| Compound | Symmetry | Case | Functional | Remark | Result | observed |
|---|---|---|---|---|---|---|
| K2CuSb | Cmcm | -1% biaxial strain in the (001) plane | PBE0 | - | theoretical band gap 2.36 eV | - |
| Hf2N (dihafnium nitride) | #136 | +2.25% isotropic strain within the (001) plane | DFT-PBEsol | - | average DOS within approximately ±0.2 eV of the Fermi level 0.418 states/eV per atom; average in-plane stress (σxx + σyy)/2 (tensile > 0) 9.026 GPa | - |
| Ga2AlAsSb2 | P3m1 | - | DFT-PBEsol | doubtful: it includes the strain energy of another functional's geometry | formation energy -0.16 eV/atom | - |
| Ni3 Sb1 | #59 | - | MACE-MPA-0 (machine-learned potential) | - | volume 12.9 Å3/atom | volume = 13.02 Å³/atom (diffraction) |
| InGaAl2P4 | R3m | +0.75% biaxial strain in the (10-10) plane | GFN1-xTB (tight binding) | - | volume 23.0 Å3/atom | - |
| rock-salt CaO | Fm-3m | +3% biaxial strain in the (001) plane, other dimensions held | GW (G₀W₀@PBEsol) | - | theoretical lowest direct bandgap 5.690 eV | unstrained CaO (NaCl type, Fm-3m): smallest direct gap = 6.88 eV (single crystal, 2 K, direct gap at X point) |
| Al2 Hf1 Ni2 | #57 | - | DFT-PBE | - | a-axis length 7.618 Å; unit cell dimension b 7.312 Å; c-axis length 5.165 Å | - |
| Mo1 Se8 W3 | #187 | uniaxially strained by +1% along [11-20] | r²SCAN+rVV10 | doubtful | CBM effective mass 0.57 m0 | - |
| Al6 Mo1 Ni1 Ti1 | #3 | at 7.5 GPa | DFT-r2SCAN | - | volume 14.2 Å3/atom | - |
| Ga1 In1 Se1 Te1 | #160 | - | DFT (LDA) | - | formation energy -0.34 eV/atom | - |
| Ge1 Pb5 Sn2 | #25 | +3% biaxial strain in (001), no Poisson relaxation | DFT (LDA) | - | average DOS within approximately ±0.2 eV of the Fermi level 0.247 states/eV per atom | - |
| Al1 Re3 | #225 | - | DFT-PBEsol | - | theoretical density 17.00 g/cm3; mean nearest-neighbor separation 2.649 Å; a-axis length 6.117 Å; average distance from the Re site to its 8 nearest neighbors 2.649 Å | - |
| HfTiO4 | Cmmm | - | DFT-PBEsol | without LO-TO splitting | highest-frequency Γ mode without LO–TO splitting 800 cm⁻¹ | - |
| rock-salt tantalum monocarbide | - | - | PET-OMat-S (machine-learned potential) | - | bulk modulus 323 GPa | bulk modulus = 330 GPa (298 K, isothermal) |
| MgSO | R3m | +1.6% biaxial strain in the (0001) plane | optB86b-vdW | - | strain energy per atom 3.193 meV atom⁻¹; average in-plane stress (σxx + σyy)/2 (tensile > 0) 2.271 GPa | - |
| D022 VNi3 | #139 | - | MEAM (force field) | - | volume 12.0 Å3/atom | volume = 11.14 Å³/atom (diffraction) |
| Ga2 In2 S3 Se1 | #156 | +0.5% isotropic strain within the (0001) plane | PBE+D3(BJ) | - | theoretical band gap 0.76 eV | - |
| ZrNbO4 | P-4m2 | - | DFT-PBE | - | average DOS within approximately ±0.2 eV of the Fermi level 0.643 states/eV per atom | - |
| tellurium-I | - | - | DFT-PBEsol | - | volume 32.1 Å3/atom | volume = 33.99 Å³/atom (diffraction) |
| Cd2SSe | Cm | - | DFT-PBE | - | volume 27.5 Å3/atom | - |
| hexagonal diamond silicon | - | - | PBE0 | - | theoretical band gap 1.75 eV | optical gap = 1.2 eV (4H, single crystal) |
| In1 N2 Sc1 | #164 | uniaxially strained by -2.4% along [0001] | DFT-PBE | - | volume 12.1 Å3/atom | - |
| Ga1 N4 Sc3 | #139 | - | DFT-PBEsol | doubtful: it includes the strain energy of another functional's geometry | formation energy -1.56 eV/atom | - |
| Hf2 O8 Si1 Ti1 | #6 | - | DFT-r2SCAN | - | theoretical density 7.224 g/cm3; mean nearest-neighbor separation 1.919 Å; a-axis length 4.576 Å; unit cell dimension b 3.046 Å; c-axis length 9.252 Å; interaxial angle β in the conventional cell 91.04 degrees | - |